DFT results

Ba$_{2}$O$_{4}$Sn (space group Pbam, #55) by r2SCAN → calculated E$_{g}$ 2.63 eV
Ge$_{2}$SiSn (space group Pmm2, #25), under an applied pressure of 3 GPa by HSEsol → calculated E$_{g}$ 0.26 eV
zinc-blende SiGe (space group F-43m), +1% uniaxial strain along [110] by MACE-MPA-0 (machine-learned potential) → V/N 21.8 Å³/atom
MgSSb (space group Pmn2$_{1}$, #31) by HSE06 → D(E) averaged from about 0.2 eV below to about 0.2 eV above E$_{F}$ 0.218 states/eV per atom
Mo$_{2}$ScSi$_{2}$ (space group P4/mbm, #127) by PET-MAD-S 1.6 (machine-learned potential) → bulk modulus B 174 GPa
As$_{2}$GaIn$_{3}$P$_{2}$ (space group Amm2, #38) by PBEsol (remark: without LO-TO splitting) → highest Γ-point phonon frequency 323 cm-1
CuKS (space group Cmcm, #63) by HSE03 → V/N 32.3 Å³/atom
AsBeCs$_{2}$PRb$_{2}$ (space group R3m, #160) by r2SCAN → formation energy from the elements -0.53 eV atom⁻¹
CaLi$_{2}$Pt (space group P4/mmm, #123) by optPBE-vdW → V/N 19.7 Å³/atom
wurtzite CdTe (space group P63mc), +3% shear strain between [11-20] and [1-100] by HSE06 (remark: without LO-TO splitting) → highest Γ-point phonon frequency 142 cm-1 [lab value: unstrained CdTe (F-43m): highest zone-centre phonon 141 cm⁻¹ (Raman scattering)]
BeCu$_{2}$SnTe$_{4}$ (space group I-4, #82), ε = -2.4% along [100], all other strain components zero by PBEsol → lowest zone-center optical phonon frequency (negative if imaginary) 53.08 cm-1
Br$_{4}$I$_{2}$Rb$_{2}$Te (space group I4/m, #87) by HSE06 → calculated smallest valence-to-conduction band gap at the same k-point 2.803 eV, hole effective mass m$_{h}$* harmonically averaged over directions 1.166 mₑ, Voigt–Reuss–Hill shear modulus 3.56 GPa, isotropic Young's modulus in the Voigt–Reuss–Hill (VRH) scheme 9.19 GPa, elastic stiffness coefficient c$_{11}$ 11.85 GPa, elastic stiffness coefficient c$_{12}$ 3.41 GPa
CdIn$_{2}$Pd$_{9}$ (space group P-3m1, #164) by PBEsol → polycrystalline longitudinal sound velocity 4.416 km/s, S-wave velocity of the polycrystalline material 1.874 km/s, Debye temperature derived from elastic moduli 252.4 K
Ge5SSe3Te (space group R3m), +1% biaxial strain in the (0001) plane by PBEsol → V/N 22.4 Å³/atom
BGaIn$_{2}$P$_{4}$ (space group Pm, #6) by GW (G0W0 from HSE06) → calculated smallest valence-to-conduction band gap at the same k-point 1.328 eV
AgAu$_{3}$NiSn (space group R3m, #160) by r2SCAN (remark: doubtful: the cell and its end members may not have kept one structure) → mixing enthalpy with respect to F-43m AgNi$_{4}$Sn and F-43m AgAu$_{4}$Sn 26.62 meV per atom